ThZrGe2NbN7 [Cmm2, no. 35] by DFT-HSE06 → volume per atom 13.7 Å³ per atom
Ca2Ir2O7 [Fd-3m] by DFT-r2SCAN → volume per atom 12.0 Å³ per atom
C-type Lu2Si2O7 by DFT-r2SCAN → volume per atom 12.5 Å³ per atom [measured: volume = 12.51 Å³/atom (293 K, diffraction)]
GeTe2 [Fdd2, no. 43] by DFT-r2SCAN → volume per atom 38.2 Å³ per atom
Zr2BeGeTe [P-6m2, no. 187] by r²SCAN+rVV10 → volume per atom 18.6 Å³ per atom
Pb6SiO8 [P63mc, no. 186] by DFT-r2SCAN → volume per atom 20.0 Å³ per atom
TeSeO4 [Ima2, no. 46] by HSEsol → volume per atom 15.3 Å³ per atom [measured: TeSeO4 (P1): volume = 15.14 Å³/atom (diffraction)]
CsHf3Sb5 (cesium hafnium antimonide) [P6/mmm, no. 191] by DFT-r2SCAN → volume per atom 32.1 Å³ per atom
In2SnSe3 (indium tin selenide) [P-3m1, no. 164] by DFT-r2SCAN → volume per atom 25.9 Å³ per atom
Mg19Zn8N18 (magnesium zinc nitride) [I4/mmm, no. 139] by DFT-r2SCAN → volume per atom 16.0 Å³ per atom
Li2In2TeS3 [C2, no. 5] by r²SCAN+rVV10 → volume per atom 24.7 Å³ per atom
Rh-Pd-Be compound RhPdBe2 [Fm-3m, no. 225] by DFT-PBEsol → volume per atom 10.6 Å³ per atom
Cd2SeS [P-4m2] by DFT-r2SCAN → volume per atom 27.1 Å³ per atom
KZrS2 [R-3m] by DFT-r2SCAN → volume per atom 22.5 Å³ per atom
Ta3Ru2 [Cmmm], no spin by DFT-r2SCAN → volume per atom 16.1 Å³ per atom
Ca2Lu3N4 (calcium lutetium nitride) [C2/m, no. 12] by DFT-r2SCAN → volume per atom 15.9 Å³ per atom
Po2Te [C2, no. 5] by DFT-r2SCAN → volume per atom 37.6 Å³ per atom
V2RuSi (vanadium ruthenium silicide) [Ama2, no. 40] by DFT-r2SCAN → volume per atom 12.7 Å³ per atom
SiO2 [Ibam] by DFT-r2SCAN → volume per atom 12.9 Å³ per atom [measured: SiO2 (P3221): volume = 12.55 Å³/atom (diffraction)]
AuMo3Te3 (gold molybdenum telluride) [P63/m, no. 176] by r²SCAN+rVV10 → volume per atom 25.2 Å³ per atom
ScSeBr [Pmmn, no. 59] by r²SCAN+rVV10 → volume per atom 26.7 Å³ per atom
OsAsS [Pbca, no. 61] by r²SCAN+rVV10 → volume per atom 16.1 Å³ per atom
CsBaCrN3 (cesium barium chromium nitride) [Cmce, no. 64] by DFT-r2SCAN → volume per atom 19.4 Å³ per atom
TiRu2Be [Fm-3m] by DFT-r2SCAN → volume per atom 12.7 Å³ per atom
CsTlZrTe3 (cesium thallium zirconium telluride) [P21/c, no. 14] by DFT-r2SCAN → volume per atom 39.3 Å³ per atom
RbSnH3 [R3m] by r²SCAN+rVV10 → volume per atom 20.3 Å³ per atom
Ag2AuGe2Si3P6 [I-42m, no. 121] by DFT-r2SCAN → volume per atom 18.9 Å³ per atom
InSn3As [Imm2] by r²SCAN+rVV10 → volume per atom 32.2 Å³ per atom
TaV2O6 [P1] by r²SCAN+U → volume per atom 11.4 Å³ per atom
Y5As3 (yttrium arsenide) [P63/mcm, no. 193] by DFT-r2SCAN → volume per atom 23.9 Å³ per atom
vacancy-ordered double perovskite K2TiCl6 by r²SCAN+U+rVV10 → volume per atom 25.3 Å³ per atom [measured: volume = 26.08 Å³/atom (diffraction)]
Pt16Sn15S17 (platinum tin sulfide) [R3, no. 146] by DFT-r2SCAN → volume per atom 19.4 Å³ per atom